Simulation summary

## beta-cobalt(II) pyroarsenate (C2/m), 5 GPa
HISS results
volume: 11.4 Å³/atom
experimental value: Co2As2O7 (P-1) at ambient pressure: volume 11.81 Å³/atom (295 K, diffraction)

## Ga<sub>7</sub>P<sub>2</sub>As<sub>5</sub> (R3m)
GGA-PBEsol results
transverse speed of sound in a polycrystal: 3.025 km/s
elastic Debye temperature: 357.1 K

## wurtzite boron monophosphide
GGA-PBEsol results
volume: 11.5 Å³/atom
experimental value: BP (F-43m): volume 11.68 Å³/atom (diffraction)

## Ga<sub>2</sub>AlP<sub>3</sub> (C222<sub>1</sub>)
DD-RSH-CAM results
theoretical band gap: 2.32 eV

## ScPtCu (Cmcm)
LDA results
density of states within about 0.2 eV of the Fermi level: 0.611 states/eV per atom

## SrCa<sub>2</sub>Se<sub>3</sub> (Immm)
AFQMC results
cohesive energy: 4.521 eV/atom

## ordered In<sub>0.6</sub>Al<sub>0.4</sub>P<sub>0.6</sub>As<sub>0.4</sub> (Imm2)
r²SCAN results
lowest optical phonon at the zone centre (negative if imaginary): 53.75 cm⁻¹

## CsRbN<sub>3</sub>I (P42<sub>1</sub>2)
TPSSh results
volume: 30.1 Å³/atom

## Na<sub>3</sub>Cu<sub>2</sub>AuC<sub>6</sub> (C2/m)
optB88-vdW results
theoretical band gap: 1.08 eV

## Y<sub>4</sub>AsBiSb<sub>2</sub> (Cmmm), biaxially strained by -1.2% in the (001) plane
GGA-PBEsol results
lowest optical phonon at the zone centre (negative if imaginary): 64.10 cm⁻¹

## AlB<sub>3</sub>SbAs<sub>3</sub> (Pm)
rMS-RPBEl results
formation energy: 0.06 eV/atom

## Ti<sub>3</sub>Ir<sub>2</sub>NiGa<sub>3</sub> (P-62m)
optPBE-vdW results
theoretical band gap: 0.00 eV